Simulation summary

When Zr3VSe8 in R-3m, rhombohedral is calculated with r2SCAN+D3(BJ) (remark: doubtful: it includes the strain energy of another functional's geometry), the ΔHf is -1.33 eV per atom. When the (110) CoCu2Al2 surface in I4mm, tetragonal (8.4 Å film) is calculated with r²SCAN, the electronic DOS in a window of about ±0.2 eV centered on the Fermi energy is 0.345 states/eV per atom, the spin polarization near the Fermi level is -18.64 % and the maximum spin magnetic moment on a single atom is 1.736 μB. We ran r²SCAN on the (010) LaNiO3 surface in C2/c, monoclinic (10.9 Å film) (remark: doubtful) and found that its vacuum work function is 5.70 eV. When the neutral Va_Lu defect in LuWO4Cl in P-1, triclinic (42-atom cell) is calculated with GGA-PBEsol, the theoretical maximum bandgap in the neighbourhood of the Fermi energy is 2.052 eV and the theoretical gap between the highest occupied and lowest unoccupied levels is 0.283 eV. When the neutral Cd_Sn defect in Pb3CdSn2S6 in P-1, triclinic (36-atom cell, from the pure elements) is calculated with PET-OMat-S (machine-learned potential), the defect formation enthalpy ΔHf is -0.01 eV. When the neutral B_i defect in BaB6 in Pm-3m, cubic (28-atom cell, B-rich) is calculated with GGA-PBEsol, the defect formation enthalpy ΔHf is 3.63 eV. When the (010) NbCo6Al5 surface in Cmmm, orthorhombic (6.1 Å film) is calculated with GGA-PBEsol, the electronic DOS in a window of about ±0.2 eV centered on the Fermi energy is 0.869 states/eV per atom and the spin polarization near the Fermi level is -5.29 %. We ran r²SCAN on the (10-10) Ca3Ag3AsSb2 surface in P-62m, hexagonal (12.7 Å film) and found that its γ_surf is 0.86 J/m². When Sc3SnS2 in C2/m is calculated with HSE12s, the theoretical energy gap is 0.00 eV. When Pr2O2Te in I4/mmm is calculated with GGA-PBEsol, the average volume per atom is 19.8 Å³ per atom. In the lab, it shows a volume of 21.16 Å³/atom (diffraction). When ilmenite-type CaSnO3 is calculated with HSE06, the ΔHf is -2.34 eV per atom. We ran HSE06 on the neutral Va_Pd defect in CsKPdH4 in I-4m2, tetragonal (56-atom cell) and found that its average outward displacement of the defect's nearest neighbors is -0.636 Å and its maximum host-atom displacement is 1.850 Å. We ran HSE12s on TiNb3C2N2 in R3m, rhombohedral and found that its electronic DOS in a window of about ±0.4 eV centered on the Fermi energy is 0.247 states/eV per atom. We ran HSE06 on the neutral Cu_Rh defect in RhCu2In in I-4m2, tetragonal (32-atom cell, from the pure elements) (remark: doubtful: it includes the strain energy of another functional's geometry) and found that its defect formation enthalpy ΔHf is 0.81 eV. We ran PBEsol+DMFT on the Zr_Y defect in YRhPtSi2 in Cmme, orthorhombic (1 in 6) and found that its largest long-lived d-shell local moment in the paramagnetic state is 0.023 μB and its largest unscreened (instantaneous) d-shell local moment is 1.180 μB. We ran DD-PBE0 on Pb3SnSeTe3 in Pmm2, orthorhombic and found that its theoretical maximum bandgap in the neighbourhood of the Fermi energy is 0.451 eV and its theoretical gap between the highest occupied and lowest unoccupied levels is 0.451 eV. We ran LDA on the Te_B defect in hexagonal VB2 (6.25% Te) and found that its electronic DOS in a window of about ±0.4 eV centered on the Fermi energy is 0.541 states/eV per atom. We ran r²SCAN on the (110) surface of VNiGa2 in P4/mmm (5.7 Å film) (remark: doubtful) and found that its vacuum work function is 4.49 eV. We ran HSE06 on the (110) WMn2Si surface in Fm-3m, cubic (10.1 Å film) (remark: doubtful: it includes the strain energy of another functional's geometry) and found that its γ_surf is 2.13 J/m². We ran TM on the neutral Ca_La defect in Ca2LaAlN in P4/mmm, tetragonal (30-atom cell) and found that its electronic DOS in a window of about ±0.4 eV centered on the Fermi energy is 0.759 states/eV per atom. We ran r²SCAN on a neutral Al vacancy (site 2 of 2) in Zn3Al2Te6 in R3 (33-atom cell) and found that its average outward displacement of the defect's nearest neighbors is -0.090 Å and its maximum host-atom displacement is 0.142 Å. When TaNbRu6 in P4/mmm, tetragonal is calculated with PET-MAD-S 1.6 (machine-learned potential), the average volume per atom is 14.6 Å³ per atom. We ran r²SCAN on the neutral Va_V defect (next to 13 V and 1 Zn) in V8Zn in I4/mmm, tetragonal (27-atom cell, Zn-rich) and found that its defect formation enthalpy ΔHf is 2.74 eV. We ran MACE-MPA-0 (machine-learned potential) on the (11-20) HfNbCSn surface in P-3m1, trigonal (6.5 Å film) and found that its γ_surf is 1.88 J/m².